Calculated properties

According to DFT-PBEsol, β1-AlCu3 in Fm-3m (+2% equibiaxial strain in (111)) has a cell volume per atom of 12.4 Å³/atom.
At the DFT (LDA) level, Al2InNAs2 in P3m1 (+3% equibiaxial strain in (0001)) shows a cell volume per atom of 20.6 Å³/atom.
According to DFT-PBEsol, pyrochlore Zr2Lu2O7 in Fd-3m has a cell volume per atom of 12.6 Å³/atom.
At the DFT-r2SCAN level, Fe3Ge in Fm-3m (+2.4% uniaxial strain along [111]) shows a cell volume per atom of 12.0 Å³/atom. In the lab, unstrained Fe3Ge (P63/mmc) shows a volume of 12.21 Å³/atom (diffraction).
At the r2SCAN+D3(BJ)-ATM level, Cd2Ca3P4 in C2/m shows a cell volume per atom of 22.0 Å³/atom.
At the DFT-PBEsol level, W2VCN2 in C2 (under 5 GPa pressure) shows a cell volume per atom of 9.5 Å³/atom.
At the OFR2 level, Ru3Ti2Zr in P4/mmm shows a cell volume per atom of 15.2 Å³/atom.
According to DFT-PBEsol, Al7InAs5P3 in R3m has a cell volume per atom of 22.5 Å³/atom.
At the AFQMC level, BeO in F-43m shows a cell volume per atom of 6.9 Å³/atom. As measured, BeO (P63mc) has a volume of 6.90 Å³/atom (diffraction).
According to HISS, Pb3Gd in R-3m has a cell volume per atom of 28.6 Å³/atom. In experiments on Pb3Gd (Pm-3m), the volume is 28.13 Å³/atom (diffraction).
At the MACE-MPA-0 (machine-learned potential) level, Cu5Au3 in Cmmm shows a cell volume per atom of 14.4 Å³/atom.
At the PET-OMAD-S (machine-learned potential) level, Bi2HgMgLi2 in P-4m2 shows a cell volume per atom of 26.1 Å³/atom.
At the MACE-MPA-0 (machine-learned potential) level, SnAuY in P63mc shows a cell volume per atom of 24.1 Å³/atom. Experiment gives it a volume of 22.87 Å³/atom (diffraction).
At the HISS level, AlCu3S4 in I-42m (+1.5% [001] uniaxial strain) shows a cell volume per atom of 18.0 Å³/atom.
According to optB88-vdW, hexagonal close-packed Ir (+3.6% equibiaxial strain in (11-20)) has a cell volume per atom of 15.5 Å³/atom. In experiments on unstrained Ir (Fm-3m), the volume is 14.15 Å³/atom (diffraction).
According to DFT-r2SCAN, Mg6S5Se in C2/m has a cell volume per atom of 18.1 Å³/atom.
According to HISS, TiZr3O in Pm-3m has a cell volume per atom of 17.9 Å³/atom.
According to DFT (LDA), RuTaP in F-43m has a cell volume per atom of 15.9 Å³/atom.
According to HISS, Pd3Hg2 in C2/m has a cell volume per atom of 16.9 Å³/atom.
At the SCAN level, Al2Ti3La3C2 in Fmmm shows a cell volume per atom of 20.8 Å³/atom.
At the PET-OMat-S (machine-learned potential) level, Sc2TeSe in P-6m2 shows a cell volume per atom of 23.2 Å³/atom.
According to DFT-HSE06, ZnPdLaGe2 in I-4m2 (-1% equibiaxial strain in (110)) has a cell volume per atom of 19.1 Å³/atom.
According to HISS+SOC, Ga3InAsSb3 in Cm (under 6 GPa pressure) has a cell volume per atom of 21.2 Å³/atom.
According to DFT (LDA), B2 RuV has a cell volume per atom of 12.9 Å³/atom. In the lab, it shows a volume of 13.50 Å³/atom (diffraction).
At the vdW-DF3-opt1 level, AlIrTaLi in F-43m shows a cell volume per atom of 14.4 Å³/atom.
At the SCAN level, cubic SnO2 in Pa-3 shows a cell volume per atom of 11.0 Å³/atom. As measured, SnO2 (P42/mnm) has a volume of 11.92 Å³/atom (diffraction).
According to PET-OMat-S (machine-learned potential), GaScN2 in R-3m (under 7.5 GPa pressure) has a cell volume per atom of 10.3 Å³/atom.
At the DFT-PBEsol level, Ac2CdO4 in I4/mmm shows a cell volume per atom of 16.4 Å³/atom.
According to DFT-r2SCAN, Ru3WN4 in Pmm2 has a cell volume per atom of 10.2 Å³/atom.
At the r2SCANh level, InCu2PSe4 in I-42m shows a cell volume per atom of 23.8 Å³/atom.
According to DFT-PBEsol, TaLi7O6 in R3 (-2.4% equibiaxial strain in (0001)) has a cell volume per atom of 8.9 Å³/atom.
At the HISS level, AgCuCa10 in I4/mmm (-1.2% equibiaxial strain in (110)) shows a cell volume per atom of 37.4 Å³/atom.